Simulation summary

DFT (PBEsol) run on tetragonal NbNiAl2 (I-4m2, No. 119), +1.5% shear strain between [110] and [001] finished: DOS near E_F (about ±0.2 eV) = 0.852 states/eV per atom, average v_F = 2.901 10⁵ m/s, strain energy per atom = 0.466 meV atom⁻¹, τ = 0.715 GPa
r2SCAN+D3(BJ) run on hexagonal AlBNP (P-6m2, No. 187) finished: calculated band-gap energy = 0.76 eV
PET-OMat-S (machine-learned potential) run on tetragonal Cd2SSe (P-4m2, No. 115) finished: cell volume per atom = 28.0 Å^3/atom
DFT (PBEsol) run on Li4SrN2 (I41/amd), -1% biaxial strain in the (001) plane finished: cell volume per atom = 13.5 Å^3/atom
rev-vdW-DF2 run on WMo2SnTe8, sheet, +2.25% uniaxial strain in its plane, at right angles to a shortest lattice vector, other dimensions held finished: DOS near E_F (about ±0.2 eV) = 0.512 states/eV per atom
DFT (PBE) run on orthorhombic HfZr3O8 (Amm2, No. 38) finished: calculated band-gap energy = 4.14 eV
GFN1-xTB (tight binding) run on monoclinic AlB5P6 (Cm, No. 8) finished: VRH shear modulus G = 93.95 GPa, polycrystalline Young's modulus (Hill) = 228.7 GPa, Poisson's ratio from the Hill-averaged bulk and shear moduli = 0.217, theoretical Vickers hardness (H_v, empirical model) = 14.19 GPa, polycrystalline P-wave velocity = 9.733 km/s, transverse elastic wave velocity in the polycrystal = 5.850 km/s
DFT (PBE) run on tetragonal BST50 (P4/mmm, No. 123), +1.5% biaxial strain in the (001) plane finished: average electron effective mass = 0.58 m_0
r2SCAN meta-GGA run on orthorhombic Ga5N2As3 (Imm2, No. 44) finished: calculated band-gap energy = 0.00 eV
HSE06 hybrid DFT run on Sr2TiFeO6 (P4/mmm) finished: maximum site-projected spin moment = 3.408 μB
r2SCAN meta-GGA run on hexagonal Hf3Al3C5 (P6_3/mmc, No. 194), +1% biaxial strain in the (10-10) plane finished: cell volume per atom = 12.0 Å^3/atom
DFT (PBE) run on V6SiAs (Pm-3), -0.5% uniaxial strain along [001] finished: DOS near E_F (about ±0.2 eV) = 1.055 states/eV per atom, strain energy per atom = 0.243 meV atom⁻¹, uniaxial tensile stress (negative in compression) = -1.279 GPa
DFT (PBEsol) run on tetragonal Si5C2Ge3 (I-4m2, No. 119), +2% biaxial strain in the (001) plane finished: calculated band-gap energy = 0.00 eV
PBE+D3(BJ) run on pyrite-type palladium disulfide finished: E_form = -0.36 eV/atom [experimental value: PdS2 (Pbca): formation enthalpy = -19.4 kcal/mol (298 K)]
DFT (PBE) run on rhombohedral aluminum fluoride finished: low-frequency dielectric constant = 5.0 [experimental value: static permittivity = 6]
DFT-LDA run on tetragonal CuZnO2 (P-4m2, No. 115), +1% biaxial strain in the (001) plane finished: cell parameter a = 3.204 angstrom, unit cell dimension c = 8.624 angstrom, density = 6.037 g/cc, mean NN distance = 1.924 angstrom, minimum first-shell coordination distance d_min of O = 1.900 angstrom, largest O–ligand distance in the first coordination shell = 1.953 angstrom
HSE06 hybrid DFT run on rock-salt YN (Fm-3m) finished: calculated band-gap energy = 1.07 eV [experimental value: band gap = 1.5 eV]
PET-MAD-S 1.6 (machine-learned potential) run on trigonal SnSiC2 (P3m1, No. 156) (remark: without LO-TO splitting) finished: highest Γ-point phonon frequency = 805 cm⁻¹
DFT-LDA run on cadmium telluride finished: elastic stiffness coefficient c44 = 18.22 GPa, Poisson's ratio from the Hill-averaged bulk and shear moduli = 0.380, polycrystalline P-wave velocity = 3.295 km/s, transverse elastic wave velocity in the polycrystal = 1.450 km/s, θ_D from elastic constants = 152.6 K [experimental value: C44 = 20.44 GPa (zincblende, 300 K), Poisson's ratio = 0.41 (zincblende), longitudinal speed of sound = 3.4 km/s (zincblende, 300 K), transverse speed of sound = 1.7 km/s (zincblende, 300 K), Debye temperature = 160 K (cubic)]
PET-OMat-S (machine-learned potential) run on trigonal Al3B3N5As (P3m1, No. 156) (remark: doubtful: it includes the strain energy of another functional's geometry) finished: E_form = -0.75 eV/atom
MACE-MPA-0 (machine-learned potential) run on Zn3SeTe2 (Imm2) finished: bulk modulus K = 48 GPa
DFT (PBEsol) run on orthorhombic VHf7Si8 (Pmmm, No. 47) finished: cell volume per atom = 16.5 Å^3/atom
DFT (PBE) run on CuAu-ordered GaAlN2 (P-4m2, No. 115), -1.5% biaxial strain in the (110) plane, other dimensions held finished: mean NN distance = 1.903 angstrom, minimum first-shell coordination distance d_min of Ga = 1.949 angstrom, largest Ga–ligand distance in the first coordination shell = 1.949 angstrom
CHGNet 0.3.0 (machine-learned potential) run on lead-tin yellow type I (Pb2SnO4) (P4_2/mbc, No. 135), -1.2% biaxial strain in the (100) plane finished: cell volume per atom = 18.5 Å^3/atom
DFT (PBEsol) run on cubic K2RbBiI6 (Fm-3m, No. 225) finished: density = 3.589 g/cc, mean NN distance = 3.365 angstrom, cell parameter a = 12.80 angstrom, mean distance d_avg of the 12 nearest atoms from the K site = 4.530 angstrom
DFT (PBEsol) run on hexagonal NiPd (P-6m2, No. 187) finished: softest optical mode frequency at q = 0 (negative if unstable) = 123.7 cm⁻¹
PET-OMat-S (machine-learned potential) run on trigonal zinc germanium nitride (P3m1, No. 156) finished: cell volume per atom = 12.0 Å^3/atom [experimental value: ZnGeN2 (Pna21): volume = 11.40 Å³/atom (diffraction)]
DFT (PBE) run on monoclinic yttrium orthoaluminate (C2/m, No. 12) finished: mean distance d_avg of the 6 nearest atoms from the Y site = 2.281 angstrom
GFN1-xTB (tight binding) run on molybdenum disulfide, free-standing 2D crystal, -1% biaxial strain in its plane finished: calculated band-gap energy = 0.00 eV
PBEsol+SOC run on α-boron (R-3m, No. 166) finished: calculated direct band gap = 1.818 eV [experimental value: B (amorphous): smallest direct gap = 1.38 eV (film, from spectral dependence of imaginary permittivity, optical constants)]
r2SCAN meta-GGA run on monoclinic Ca2Br3Cl (Pm, No. 6), +1.2% uniaxial strain along [001] finished: largest Cl–ligand distance in the first coordination shell = 2.771 angstrom, average transverse strain = -0.502 %
GFN1-xTB (tight binding) run on trigonal Zr2S3Se (P-3m1, No. 164) (remark: doubtful: it relaxed to a cell whose proportions differ from the given one's by over 8%) finished: cell volume per atom = 21.8 Å^3/atom